DFT results

* tetragonal WPt₃ (space group I4/mmm): DFT-PBE (remark: without LO-TO splitting) highest zone-center phonon 175 cm-1
* rhombohedral Sr₂BN₂Cl (space group R3̄m), using the Sr₂BN₂Br cell parameters: DFT-PBEsol (remark: without LO-TO splitting) highest zone-center phonon 1715 cm-1
* orthorhombic NiSi (space group Pnma): DFT-r2SCAN (remark: without LO-TO splitting) highest zone-center phonon 413 cm-1 [observed: NiSi (Pnma): highest zone-centre phonon = 398 cm⁻¹ (film, Raman scattering at room temperature)]
* zincblende ZnS: LAK (remark: without LO-TO splitting) highest zone-center phonon 272 cm-1 [observed: highest zone-centre phonon = 278 cm⁻¹ (at 16 K, by Raman scattering)]